Computed values

## cubic strontium chloride
revPBE+D3 results
ΔE$_f$: -2.70 eV/atom
experiment: formation enthalpy = -828.4 kJ/mol (298 K)

## Bi$_4$O$_3$(BO$_3$)$_2$ (P2$_1$/c, No. 14)
HSE06 results
electronic dielectric constant: 4.63

## RbTbSe$_2$ (R-3m, No. 166)
HSE06+D3 results
lattice constant a: 4.156 Å
c-axis lattice parameter: 23.419 Å
experiment: a = 4.22, c = 23.631 Å (153 K, diffraction)

## half-Heusler MnNiSb (F-43m, No. 216)
BLYP results
spin moment per Mn atom: 3.67 Bohr magnetons
spin moment per Ni atom: 0.27 Bohr magnetons
experiment: ordered moment = 3.85 μB (for Mn, XMCD sum rules), ordered moment = 0.19 μB (for Ni, 15 K, polarized neutron scattering)